## TiLa₂FeO₆ (P2₁/c)
HSE results
largest local magnetic moment (spin contribution): 3.563 μ_B

## BeH₂ (I4̄2d), ε_[100] = -3.6%, uniaxial
BEEF-vdW results
atomic volume: 8 Å^3/atom
measured: unstrained BeH2 (Ibam): volume 8.09 Å³/atom (diffraction)

## Cd₂Cs₂SPo₂ (C2/m)
HSE results
shortest Cs nearest-neighbour distance: 3.442 angstrom
longest Cs–neighbour distance in the first coordination sphere: 3.442 angstrom

## NbW3 (P4/mmm)
mBEEF results
electronic density of states near the Fermi level (within about 0.2 eV): 0.374 states/eV per atom
average electron speed at the Fermi level: 8.320 10⁵ m/s
total energy with respect to the Fm3̄m structure: 9.31 meV atom⁻¹

## HfHgCl₆ (R3̄)
DFT-LDA results
calculated E_gap: 2.0 eV

## AgMoFr₂I₆ (Fm3̄m)
optB88-vdW results
total magnetic moment per atom: 0.3 μB/atom

## Ga₂TiZn (P4/mmm), fixed MgTiGa₂ cell
r²SCAN results
average distance from each atom to its closest neighbor: 2.819 angstrom
mean distance d_avg of the 12 nearest atoms from the Zn site: 2.840 angstrom

## CaH2 (Fm-3m)
GGA-PBEsol results
formation energy per atom: -0.6 eV per atom
measured: CaH2 (Pnma): formation enthalpy -192.5 kJ/mol, or -0.66492 eV/atom (combustion or solution calorimetry)

## full-Heusler AlIr₂Mn
r²SCAN results
total magnetic moment per atom: 1.0 μB/atom

## CaPd2Sb (R-3m)
LDA+SOC results
electronic density of states near the Fermi level (within about 0.2 eV): 0.445 states/eV per atom
average electron speed at the Fermi level: 6.207 10⁵ m/s

## In₃CuIrTi₃ (P6̄)
GGA-PBEsol results
bulk modulus B0: 124 GPa

## PdRhTi₄ (P4/mmm), -1% (001) biaxial strain
r²SCAN results
lattice parameter along the a axis: 3.033 angstrom
c: 10.10 angstrom
theoretical density: 7.165 g/cm3
average distance from each atom to its closest neighbor: 2.703 angstrom
shortest Pd nearest-neighbour distance: 2.731 angstrom
longest Pd–neighbour distance in the first coordination sphere: 3.449 angstrom